At the r2SCAN+rVV10 level, marcasite-type RuP2 [Pnnm] shows an atomic volume of 14.5 Å3/atom. Experiment gives it a volume of 14.42 Å³/atom (diffraction). According to DFT (LDA), Al2ZnO4 spinel has an atomic volume of 9.2 Å3/atom. As measured, Al2ZnO4 (Fd-3m) has a volume of 9.44 Å³/atom (diffraction). According to PBE+U, the Gd-Co-Ni compound Gd3Co2Ni7 [R-3m] has an atomic volume of 14.7 Å3/atom. According to PET-OMAD-S (machine-learned potential), gold niobium selenide (Au3NbSe4) [P-43m] has an atomic volume of 27.5 Å3/atom.